GaO₆Ti₃ (P1̄) by r²SCAN+U => theoretical density 4.19 g/cm3, decomposition energy (negative if stable) 34 meV atom⁻¹, total DOS at the Fermi energy 0.09 per eV per atom
GdNiO₂ (C2/m) by HSE06 => computed direct gap E_g^dir 2.81 eV, theoretical density 6.39 g/cm3, decomposition energy (negative if stable) 120 meV atom⁻¹
Co₄GeNb₅ (P4/mmm) by r2SCAN => heat of formation -0.10 eV atom⁻¹
Bi₂O₅Zr (P2₁/c) by r²SCAN+rVV10 => atomic volume 14.5 Å³/atom
Ca₂CuLiS₂Se (R3m) by r2SCAN => theoretical density 3.47 g/cm3, decomposition energy (negative if stable) 18 meV atom⁻¹, E_coh 4.31 eV atom⁻¹
La₄O₅ (P2/m) by r2SCAN => heat of formation -3.36 eV atom⁻¹
Au₂O₅Ru (C2/m) by r2SCAN => net magnetization 0.00 Bohr magnetons per atom
Be₃Bi₂P₄ (P3̄m1) by r²SCAN+rVV10 => net magnetization 0.00 Bohr magnetons per atom
GeSn₂Sr₅ (I4/mcm) by r2SCAN => highest magnetic moment on any atom 0.19 μ_B, saturation magnetization 0.04 T, abs(P(E_F)) 78 %, ferromagnetic stabilization energy relative to the lowest competing magnetic order 13 meV per magnetic atom
Cu₂GeO₅ (P1̄) by r2SCAN => computed band gap E_g 0.18 eV
Li₇N₃Ni₂ (P3̄m1) by r2SCAN => B_0 64 GPa
BiGeSe₄ (P2₁/c) by r²SCAN+rVV10 => heat of formation -0.29 eV atom⁻¹
Al₃Cr (I4/mmm) by r2SCAN => net magnetization 0.00 Bohr magnetons per atom
AgAuH₂O₂ (Pca2₁) by r²SCAN+rVV10 => atomic volume 11.6 Å³/atom
SbAs (Pbam) by r²SCAN+rVV10 => theoretical density 5.95 g/cm3, decomposition energy (negative if stable) 28 meV atom⁻¹, E_coh 2.91 eV atom⁻¹, total DOS at the Fermi energy 0.04 per eV per atom [observed: SbAs (hexagonal, R-3m): density = 6 g/cm³ (298 K)]
CrCuO₄ (Cmcm) by r2SCAN => theoretical density 4.28 g/cm3, decomposition energy (negative if stable) 11 meV atom⁻¹, E_coh 4.56 eV atom⁻¹
O₃V₂ (Ia3̄) by r2SCAN => atomic volume 10.2 Å³/atom [observed: O3V2 (R-3c): volume = 9.86 Å³/atom (diffraction)]
FeHfTe2 (P3m1) by r2SCAN => theoretical density 7.30 g/cm3, decomposition energy (negative if stable) 208 meV atom⁻¹, E_coh 4.43 eV atom⁻¹, total DOS at the Fermi energy 0.33 per eV per atom
Cu5AlO4 (R-3m) by r2SCAN => atomic volume 11.4 Å³/atom
Li2Mg3BiSbTe (P3m1) by r²SCAN+rVV10 => modulus of elasticity in shear 21 GPa, Young modulus 52 GPa
Zr4TaWTc4C5 (Pma2) by PBEsol => modulus of elasticity in shear 133.8 GPa, Young modulus 345 GPa
Co₄Ni₄RhS₈ (F4̄3m) by r2SCAN => heat of formation -0.49 eV atom⁻¹
(0001)-oriented Au₃Ba₄Ra₂Sb₃ surface (P3̄m1) by r²SCAN+rVV10 (remark: may be polar) => surface energy γ 0.65 J/m^2
LuMoO₃ (P1̄) by r2SCAN => computed band gap E_g 1.06 eV